DFT results

When Ga3Al2P4As (R3m) is calculated with DFT (PBE), the heat of formation is -0.49 eV atom⁻¹.
We ran PET-OMat-S (machine-learned potential) on GeHf3Si2N8 (Pm) and found that its heat of formation is -1.08 eV atom⁻¹.
We ran DFT (PBEsol) on NbSi3C4 (#160) and found that its heat of formation is -0.04 eV atom⁻¹.
We ran DFT (PBE) on CoNi2Si6 (#164) and found that its heat of formation is -0.41 eV atom⁻¹.
When Ta2Nb2C3 (R3m) is calculated with PET-OMAD-S (machine-learned potential), the heat of formation is -0.62 eV atom⁻¹.
We ran DFT (PBEsol) on WTiO4 (#14) and found that its heat of formation is -2.48 eV atom⁻¹.
We ran DFT-LDA on Ge13Si (R3m) (remark: doubtful: it includes the strain energy of another functional's geometry) and found that its heat of formation is 0.01 eV atom⁻¹.
When a 2D slab of epsilon-MoO3 (layer number N = 1) is calculated with WC (remark: doubtful: it includes the strain energy of another functional's geometry), the heat of formation is -1.94 eV atom⁻¹.
When B2 ScRu (#221) is calculated with PET-OMAD-S (machine-learned potential), the heat of formation is -0.50 eV atom⁻¹. In experiments on it, the formation enthalpy is -89 kJ/mol (powder, direct synthesis calorimetry).
When TiBr3Cl (#5) is calculated with r2SCAN+D3(BJ), the heat of formation is -1.63 eV atom⁻¹.
When Na2BiSbO4 (#5) is calculated with DFT-LDA (remark: doubtful: it includes the strain energy of another functional's geometry), the heat of formation is -1.64 eV atom⁻¹.
We ran MACE-MPA-0 (machine-learned potential) on orthorhombic ZnGeN2 (Pna21) and found that its heat of formation is -0.25 eV atom⁻¹.
When a sheet of SnBiSbTe4 is calculated with optB88-vdW, the heat of formation is -0.17 eV atom⁻¹.
When ordered Zr0.5Ti0.5Cu (#123) is calculated with DFT (PBE), the heat of formation is -0.10 eV atom⁻¹.
We ran PET-OMAD-S+D3(BJ) (machine-learned potential) on ZnCdHg2I8 (I-42m) and found that its heat of formation is -0.72 eV atom⁻¹.
When ZnGeFe4O8 (#216) is calculated with RPBE (remark: doubtful: it includes the strain energy of another functional's geometry), the heat of formation is -1.09 eV atom⁻¹.
We ran DFT (PBE) on akimotoite (MgSiO3) (R-3) and found that its heat of formation is -2.65 eV atom⁻¹. As measured, MgSiO3 (R-3) has a formation enthalpy of -1490 kJ/mol (ilmenite, 298 K).
We ran DFT (PBEsol) on spinel MgIn2O4 (remark: doubtful: it includes the strain energy of another functional's geometry) and found that its heat of formation is -1.97 eV atom⁻¹.
When TiNbS4 (#65) is calculated with DFT (PBEsol), the heat of formation is -1.10 eV atom⁻¹.
We ran rev-vdW-DF2 on a sheet of W2SSe2Te (Cm) (1 layer) and found that its heat of formation is -0.43 eV atom⁻¹.
When YCu2Er (#225) is calculated with PET-OMat-S (machine-learned potential), the heat of formation is -0.26 eV atom⁻¹.
When Sn2Pb2SeS3 (P4/mmm) is calculated with BLYP, the heat of formation is -0.48 eV atom⁻¹.
When MoGeSi (#107) is calculated with DFT-LDA (remark: doubtful: it includes the strain energy of another functional's geometry), the heat of formation is -0.32 eV atom⁻¹.
We ran DFT-LDA on ordered Hf0.5Ti0.5SeTe (#6) (remark: doubtful: it includes the strain energy of another functional's geometry) and found that its heat of formation is -0.97 eV atom⁻¹.
We ran MACE-MPA-0 (machine-learned potential) on CaMgH4 (#11) and found that its heat of formation is -0.42 eV atom⁻¹.
When Ti3Cr3S (#8) is calculated with PET-OMat-S (machine-learned potential), the heat of formation is -0.11 eV atom⁻¹.
When a 2D slab of ordered W0.5Mo0.5SeTe (#6) (layer number N = 1) is calculated with PBE+D3(BJ), the heat of formation is -0.27 eV atom⁻¹.
We ran SCAN on Hf3Nb5C5N3 (#38) (remark: doubtful: it includes the strain energy of another functional's geometry) and found that its heat of formation is -1.09 eV atom⁻¹.
We ran MACE-MPA-0 (machine-learned potential) on Pt2Mo-type MoNi2 and found that its heat of formation is -0.08 eV atom⁻¹.
When InGaAlAs3 (#156) is calculated with PBE+D3(BJ) (remark: doubtful: it includes the strain energy of another functional's geometry), the heat of formation is -0.27 eV atom⁻¹.
When La2YAl3O9 (#164) is calculated with DFT (PBE), the heat of formation is -3.27 eV atom⁻¹.
When ordered Ta0.5Nb0.5WS4 (#35) is calculated with DFT (PBE), the heat of formation is -0.72 eV atom⁻¹.